Simulation summary

DFT-HSE06 predicts that Al3PAs2 [I-4m2, tetragonal] has a calculated smallest direct gap of 2.554 eV.
DFT-PBEsol gives a sheet of CrTaSe4 (+1.6% uniaxial strain along a shortest lattice vector, other dimensions held) a work function of 5.1 eV.
In the lab, unstrained BN (F-43m) shows a volume of 5.91 Å³/atom (diffraction). revPBE gives wurtzite boron nitride (+0.8% biaxial strain in the (10-10) plane) a volume of 6 Å³/atom.
DFT-PBEsol gives Ti3NbCo12 [Cmmm] (-0.75% biaxial strain in the (010) plane) a density of states within about 0.4 eV of the Fermi level of 1.244 states/eV per atom, an energy relative to the unstrained cell of 2.123 meV/atom and a mean in-plane stress, positive in tension of -3.818 GPa.
DFT-PBEsol gives fluorite-type platinum dialuminide [Fm-3m, cubic] a density of states within about 0.2 eV of the Fermi level of 0.397 states/eV per atom and a mean Fermi velocity of 9.864 10⁵ m/s.
DFT (LDA) gives ScGe2SbTe5 [P3m1, trigonal] an energy of formation of -0.4 eV/atom.
HSEsol predicts that AlYO3 [P3m1, trigonal] has a calculated band gap of 4.7 eV.
DFT-PBE gives rock salt lead telluride [Fm-3m, cubic] (+1.5% uniaxial strain along [001], other dimensions held) an energy relative to the unstrained cell of 2.424 meV/atom and a uniaxial stress, positive in tension of 1.433 GPa.
DFT-PBEsol predicts that InGa2P3 [I-4m2] (+2.25% biaxial strain in the (110) plane, other dimensions held) has a mean distance to the nearest neighbour of 2.430 Å, a shortest distance from In to its first shell of neighbours of 2.550 Å and a longest distance from In to its first shell of neighbours of 2.550 Å.
In experiments on unstrained PbZrO3 (Amm2), the volume is 14.36 Å³/atom (diffraction). PET-OMat-S (machine-learned potential) predicts that PbZrO3 [Amm2] (-0.8% biaxial strain in the (010) plane) has a volume of 15 Å³/atom.
When unstrained AlSb (zincblende, F-43m) is measured, the electronic permittivity is 9.88 (300 K). DFT (LDA) gives wurtzite aluminum antimonide (+2.25% biaxial strain in the (0001) plane, other dimensions held) (remark: doubtful) a mean electronic relative permittivity of 12.03.
DFT-PBEsol predicts that L21 VMn2Al (remark: doubtful; without LO-TO splitting) has a top optical phonon of 383 cm-1.